DFT results

Within vdW-DF, θ-Al2O3 is found to have a V/N of 9.9 A^3/atom. Measurements on it find a volume of 9.37 Å³/atom (diffraction).